Q: What does DFT (r2SCAN) give for Ga6Al2P5Sb3 (R3m) (-0.8% biaxial strain in the (11-20) plane)?
A: The lattice parameter along the a axis is 4.023 angstrom, the c lattice constant is 78.96 angstrom, the mass density is 4.438 g/cm^3, the mean nearest-neighbor separation is 2.402 angstrom, the shortest P nearest-neighbour distance is 2.337 angstrom and the first-shell P bond distance (max.) is 2.442 angstrom.

Task: estimate the hybrid DFT (HSE06) result for H6FeO3F3 (R3m) (remark: not the ground state).
Answer: extinction coefficient κ (λ = 589 nm) 0.000

Q: What does rev-vdW-DF2 give for Sr2FeO3Cl (P4/nmm)?
A: The average volume per atom is 15.6 Å3/atom.
Experiment gives Sr2FeO3Cl (P4/nmm) a volume of 15.72 Å³/atom (diffraction).

Q: What does DFT (PBEsol) give for TiBi2AlO6 (R3) (remark: without LO-TO splitting)?
A: The highest phonon wavenumber at q = 0 (without LO–TO splitting) is 704 cm^-1.

Q: What does MACE-MPA-0 (machine-learned potential) give for Co3Ni (R-3m) (+3% biaxial strain in the (0001) plane, other dimensions held)?
A: The strain-induced change in total energy is 26.89 meV per atom and the mean in-plane stress (negative in compression) is 11.99 GPa.

Task: estimate the DFT (r2SCAN) result for InGa6N4As3 (R3m).
Answer: average volume per atom 16.5 Å3/atom

Task: estimate the PET-OMat-S (machine-learned potential) result for Cs4Pb4I3Cl9 (Pm) (+1% biaxial strain in the (100) plane).
Answer: average volume per atom 39.6 Å3/atom

Task: estimate the DFT-LDA result for Mg2Al (Pnma) (remark: doubtful: it includes the strain energy of another functional's geometry).
Answer: total-energy difference E − E_C2/c 12.50 meV per atom

Task: estimate the DFT (r2SCAN) result for AlMo5 (Cmmm) (-0.75% biaxial strain in the (010) plane).
Answer: lattice parameter along the a axis 4.395 angstrom, b-axis lattice constant 9.474 angstrom, c lattice constant 4.425 angstrom, mass density 9.135 g/cm^3, mean nearest-neighbor separation 2.674 angstrom and shortest Mo nearest-neighbour distance 2.629 angstrom

Q: What does DFT (PBEsol) give for InAlS3 (R3c) (+2% biaxial strain in the (0001) plane)?
A: The lowest ω_opt(Γ) (< 0 if imaginary) is 84.03 cm^-1, the average high-frequency dielectric constant is 8.471 and the directionally averaged long-wavelength refractive index is 2.910.

Q: What does rVV10 give for AsSbSeTe2 (R3m) (remark: without LO-TO splitting)?
A: The highest phonon wavenumber at q = 0 (without LO–TO splitting) is 183 cm^-1.

Q: What does DFT (r2SCAN) give for NbO (Pm-3m)?
A: The average volume per atom is 12.5 Å3/atom.
Measurements on NbO (Pm-3m) find a volume of 12.44 Å³/atom (diffraction).

Task: estimate the HSE06+BSE result for wolframite-type GaTaO4 (P2/c) (remark: doubtful: the k-points may have missed a band edge, or a crossing of bands).
Answer: E_b (lowest direct exciton) 0.568 eV

Q: What does DFT (PBEsol) give for In2GaP2As (Cm)?
A: The computed smallest direct gap is 0.377 eV.

Q: What does hybrid DFT (HSE06) give for Cs2SnF4I2 (I4/mmm)?
A: The average volume per atom is 31.0 Å3/atom.

Q: What does r2SCAN+D3(BJ) give for AsOF (Cc) (+3% biaxial strain in the (100) plane)?
A: The directional harmonic mean hole mass ⟨1/m_h*⟩⁻¹ is 1.762 m_e, the strain-induced change in total energy is 4.001 meV per atom and the mean in-plane stress (negative in compression) is 1.210 GPa.